Simulation summary

compound	space group	system	observed	method	theoretical smallest direct gap [eV]
rutile (TiO2)	-	(001) slab, 5.9 Å thin film	bulk TiO2 (rutile, P42/mnm): smallest direct gap = 3.2 eV	HSE06	4.328
3R-MoSe2	-	2D sheet, layer count 2	bulk MoSe2 (P63/mmc): smallest direct gap = 1.54 eV (spectroscopic ellipsometry)	LDA	1.486
CdZn2S2Se	Imm2	(100) slab, 6.0 Å thin film	-	HSE06@PBE	2.837
Rb4HCl3	P4/mmm	(110) slab, 12.9 Å thin film	-	PBEsol	3.151